Simulation summary

When the (100) surface of CaAs2P (P-1) is calculated with DFT (r2SCAN), the surface energy is 0.39 J/m2.

We ran hybrid DFT (HSE06) on pyrochlore Lu2V2O7 (Fd-3m) and found that its maximum on-site magnetic moment is 0.82 μ_B, its Js is 0.19 T and its energy advantage of parallel spin alignment over the best alternative arrangement is 5 meV per magnetic atom. As measured, it has an ordered moment of 0.95 μB (powder, for V, 5 K, SQUID saturation moment per V) and a saturation moment per atom of 0.169 μB (pyrochlore, 4.2 K).